Calculations on tetragonal MgAlCH (space group P4/mmm) with GGA-PBE yield a formation energy of 0.1 eV atom⁻¹. With PET-MAD-S 1.6 (machine-learned potential), we obtain for a sheet of As2Se3 (+0.8% uniaxial strain along a shortest lattice vector) (remark: doubtful: it relaxed to a cell whose proportions differ from the given one's by over 8%) a minimum optical phonon frequency ω_min at the Γ point (imaginary modes negative) of 22.78 cm-1. With LDA, we obtain for monoclinic NiP2 (space group C2/c) (-1.6% biaxial strain in the (100) plane) (remark: doubtful: the gap is so narrow that the bands may be inverted) a directionally averaged hole effective mass (harmonic mean) of 0.396 m_0. Calculations on rhombohedral Cu2 Pt1 (space group R32) with vdW-DF yield a formation energy of -0.1 eV atom⁻¹. Calculations on a 2D form of In1 Se1 with HSE06@PBE yield an E_vac − E_CBM of 4.0 eV. Calculations on MgZnSe2 (space group Cm) (+1.6% biaxial strain in the (100) plane) with r²SCAN yield a directionally averaged hole effective mass (harmonic mean) of 0.505 m_0, an energy difference ΔE with respect to the unstrained lattice of 3.434 meV/atom and a mean biaxial stress (tension positive) of 1.447 GPa. Experimentally, unstrained V3Ge (Pm-3n) has a volume of 13.65 Å³/atom (diffraction). With r²SCAN, we obtain for A15 V3Ge (uniaxial strain ∥ [111]: +3%) a V/N of 13 Å3/atom. Measurements on unstrained O5 Ta2 (Amm2) find a band gap of 4.0 eV (powder, diffuse reflectance). With HSE, we obtain for orthorhombic O5 Ta2 (space group Pmmn) (+2.25% isotropic strain within the (001) plane) a calculated smallest valence-to-conduction band gap at the same k-point of 4.215 eV.